Computed values

Compound; expt.; Method; Volume [Å³/atom]
chalcopyrite CuGaS2; volume 18.75 Å³/atom (diffraction); DFT (r2SCAN); 18.6